Computed values

DFT (PBE) run on VO2 (vanadium dioxide) (Imma) finished: volume per atom = 16.0 Å^3/atom [measured: VO2 (P21/c): volume 9.79 Å³/atom (diffraction)]
DFT (PBEsol) run on Na3Hg (Fm-3m), at 4.5 gigapascals finished: calculated VBM–CBM gap = 0.00 eV
r2SCAN meta-GGA run on Heusler MnNi2Ge (Fm-3m), +3% uniaxial deformation along [001] finished: electronic DOS in a window of about ±0.2 eV centered on the Fermi energy = 0.540 states/eV per atom, Fermi-surface average of v_F = 4.878 10⁵ m/s, spin polarization near E_F = -24.24 %, maximum spin magnetic moment on a single atom = 3.710 μ_B
PET-MAD-S 1.6 (machine-learned potential) run on TiMoRu6 (P-6m2), (11-20) in-plane biaxial strain of +1.6%, no out-of-plane cell relaxation finished: ΔE vs. the undeformed cell = 11.43 meV atom⁻¹, average in-plane stress (tensile positive) = 7.936 GPa
HSE06@PBE run on SrZnO2 (strontium zinc oxide) (P3m1), at 0.5 gigapascals finished: calculated VBM–CBM gap = 2.71 eV [measured: SrZnO2 (Pnma): band gap 3.95 eV (nanostructure, optical absorption edge)]
DFT (PBEsol) run on RhO2 (rhodium dioxide), ultrathin sheet, at the lattice parameters of PtO2 finished: electronic DOS in a window of about ±0.2 eV centered on the Fermi energy = 0.985 states/eV per atom
DFT (PBEsol) run on RuAl (ruthenium aluminide) (P-6m2) finished: volume per atom = 13.7 Å^3/atom [measured: RuAl (Pm-3m): volume 13.39 Å³/atom (diffraction)]
DFT-LDA run on Ga5AlSb6 (P3m1) (remark: doubtful: it includes the strain energy of another functional's geometry) finished: enthalpy of formation = -0.11 eV per atom